Calculated properties

Task: estimate the r²SCAN+rVV10 result for ordered Mg<sub>0.75</sub>Zn<sub>0.25</sub>In<sub>2</sub>S<sub>4</sub> (P-4m2).
Answer: V/N 22.0 Å3/atom

Task: estimate the r²SCAN+rVV10 result for Ba<sub>2</sub>Ac<sub>3</sub>O<sub>2</sub>N<sub>2</sub>H (I4/mmm).
Answer: V/N 20.8 Å3/atom

Q: What does DFT (r2SCAN) give for Y<sub>3</sub>Pd<sub>6</sub>Al<sub>2</sub> (Im-3m)?
A: The V/N is 19.1 Å3/atom.

Task: estimate the r²SCAN+rVV10 result for Ga<sub>37</sub>As<sub>34</sub> (P3m1).
Answer: V/N 22.7 Å3/atom

Q: What does DFT (r2SCAN) give for K3NaC24 (Pmm2)?
A: The V/N is 11.8 Å3/atom.

Q: What does r²SCAN+U give for MoB2O6 (Pmn21)?
A: The V/N is 13.2 Å3/atom.

Q: What does DFT (r2SCAN) give for CeTh<sub>7</sub>O<sub>16</sub> (C2/m)?
A: The V/N is 14.5 Å3/atom.

Q: What does DFT (r2SCAN) give for LaZr<sub>4</sub>(CN<sub>2</sub>)<sub>2</sub>N<sub>5</sub> (R3m)?
A: The V/N is 13.3 Å3/atom.

Q: What does DFT (r2SCAN) give for Ba<sub>2</sub>Mg<sub>5</sub>Ag<sub>5</sub> (Pmmm)?
A: The V/N is 24.9 Å3/atom.

Task: estimate the DFT (r2SCAN) result for ScCu<sub>3</sub>Al<sub>2</sub> (Cmmm).
Answer: V/N 14.7 Å3/atom

Q: What does DFT (r2SCAN) give for TiNbN<sub>2</sub> (C2/m)?
A: The V/N is 10.1 Å3/atom.

Task: estimate the DFT (r2SCAN) result for ZnSc3InGa4TiO15 (C2).
Answer: V/N 11.8 Å3/atom

Q: What does r²SCAN+rVV10 give for In<sub>6</sub>Se<sub>7</sub> (P2<sub>1</sub>/m)?
A: The V/N is 25.7 Å3/atom.
Experiment gives In6Se7 (P21) a volume of 25.55 Å³/atom (diffraction).

Task: estimate the DFT (r2SCAN) result for Zr2NiSi4SbTe (I4mm).
Answer: V/N 18.1 Å3/atom

Task: estimate the DFT (r2SCAN) result for Hf<sub>4</sub>C<sub>2</sub>S<sub>3</sub> (R3m).
Answer: V/N 16.8 Å3/atom

Q: What does DFT (r2SCAN) give for Fe<sub>5</sub>Pd (P6/mmm)?
A: The V/N is 13.4 Å3/atom.